Calculated properties

Formula, Symmetry, Case, observed, Functional, Remark, Result
Cs2TaOBr4Cl, I4mm, -, -, DFT-PBEsol, -, calculated VBM–CBM gap 2.01 eV
Nb8Ag3Pd, C2/m, -, -, DFT-PBEsol, -, polycrystalline P-wave velocity 5.265 km s⁻¹; polycrystalline shear wave velocity 2.681 km s⁻¹; Debye temperature from elastic constants 348.5 K
Cu2HgSnTeSe3, Cm, -, -, hybrid DFT (HSE06), -, hole effective mass (harmonic mean over directions) 0.132 mₑ; mixing enthalpy with respect to I-42m Cu2HgSnTe4 and I-42m Cu2HgSnSe4 8.714 meV per atom
Mn2CoAl3, P4/mmm, -, -, WC, doubtful: it includes the strain energy of another functional's geometry, E_form -0.35 eV/atom
BaMgPd2, R-3m, -, -, hybrid DFT (HSE06), without LO-TO splitting, highest phonon wavenumber at q = 0 (without LO–TO splitting) 260 1/cm
D022 VNi3, I4/mmm, +2.25% shear strain between [100] and [001], -, MEAM (force field), without LO-TO splitting, highest phonon wavenumber at q = 0 (without LO–TO splitting) 427 1/cm
HfNbSi, Ima2, -, -, hybrid DFT (HSE06), without LO-TO splitting, highest phonon wavenumber at q = 0 (without LO–TO splitting) 383 1/cm
PbSnS2, P63mc, -, -, PBE0, -, calculated min. direct gap 2.591 eV
half-Heusler MgNiSb, F-43m, -, -, MACE-MPA-0 (machine-learned potential), -, E_form -0.42 eV/atom
ZnSc2SSe3, P1, -, -, hybrid DFT (HSE06), -, density 3.636 g/cm^3; average nearest-neighbor distance 2.444 Å; a-axis lattice constant 5.682 Å; lattice constant b 5.783 Å; c 7.136 Å; mean nearest-neighbour (NN) distance of scandium for a coordination number of 4 2.541 Å
Na2ThAs2, P-3m1, +1.2% biaxial strain in the (11-20) plane, -, DFT-PBEsol, -, "strain-induced change in total energy 1.958 meV per atom; average in-plane normal stress (+ tensile, − compressive) 0.991 GPa"
Al4NP2Sb, P-4m2, +1.6% biaxial strain in the (110) plane, -, MACE-MPA-0 (machine-learned potential), -, volume 19.5 Å^3/atom
K2TiRuO6, Fm-3m, -, -, hybrid DFT (HSE06), -, calculated VBM–CBM gap 0.00 eV
CdGe2ZnO4, Pm, -, -, hybrid DFT (HSE06), -, maximum zone-centre phonon frequency ω_max of the modelled cell 670.0 1/cm
PtTeBr2, P2_1/m, on the lattice of PtTeCl2, -, r²SCAN+rVV10, -, average nearest-neighbor distance 2.571 Å; mean first-shell distance ⟨R⟩ for the Br site 2.578 Å
L12 VPd3, -, -, VPd3 (I4/mmm): volume 14.34 Å³/atom (diffraction), DFT (r2SCAN), -, volume 14.6 Å^3/atom
BaSnF6, R-3m, -1% uniaxial strain along [11-20], -, DFT (r2SCAN), -, min. optical phonon freq. at Γ (imag. as negative) -56.31 1/cm; mean electronic dielectric constant ε∞ 2.284; mean long-wavelength refractive index 1.511
CaIn2O4, Fd-3m, -1.2% biaxial strain in the (001) plane, -, DFT (r2SCAN), -, "strain-induced change in total energy 1.469 meV per atom; average in-plane normal stress (+ tensile, − compressive) -1.393 GPa"
Zr3PdPt2Zn3In3, Imm2, -, -, DFT-PBEsol, -, density of states N(E) averaged over approximately EF ± 0.4 eV 0.374 states/eV per atom
GaP, -, -, volume 20.24 Å³/atom (diffraction), BEEF-vdW, -, volume 21.0 Å^3/atom
GaAl3N3P, Amm2, at 3 GPa, -, hybrid DFT (HSE06), -, calculated VBM–CBM gap 0.39 eV
PtAu2, C2/m, -2.4% uniaxial strain along [100], -, DFT-PBEsol, -, density of states N(E) averaged over approximately EF ± 0.2 eV 0.569 states/eV per atom; longitudinal stress in uniaxial tension (+) or compression (−) -0.925 GPa
Ta2MoCu6Al3, Cmmm, -, -, vdW-DF3-opt1, -, E_form -0.10 eV/atom
Cs3TlF4, R3m, -, -, optB88-vdW, -, E_form -2.85 eV/atom
BaIrTe, P-6m2, -, -, PET-OMat-S (machine-learned potential), -, B0 65 GPa
RbLiCdTe2, I-4m2, -, -, optPBE-vdW, -, E_form -0.92 eV/atom
YPt2Li, I4/mmm, -, -, BEEF-vdW, -, volume 18.3 Å^3/atom
Cs2PuCl6, P-3m1, "+2.4% biaxial strain in the (11-20) plane, other dimensions held", -, PET-OMat-S (machine-learned potential), -, min. optical phonon freq. at Γ (imag. as negative) 19.71 1/cm
Ba2CaPbSe4, P2/m, -, -, RS-DDH, -, calculated min. direct gap 3.147 eV
β-MoB, Cmcm, -, -, DFT (r2SCAN), -, density of states N(E) averaged over approximately EF ± 0.2 eV 0.421 states/eV per atom; average vF 6.102 10⁵ m/s
Zr8LiPdAg2, I4/mmm, +3% shear strain between [100] and [001], -, r²SCAN+D3(BJ)-ATM, -, density of states N(E) averaged over approximately EF ± 0.4 eV 0.670 states/eV per atom; strain-induced change in total energy 3.492 meV per atom; tangential stress 1.839 GPa
BeCdSi2As4, I-4, -, -, DFT (r2SCAN), -, volume 21.4 Å^3/atom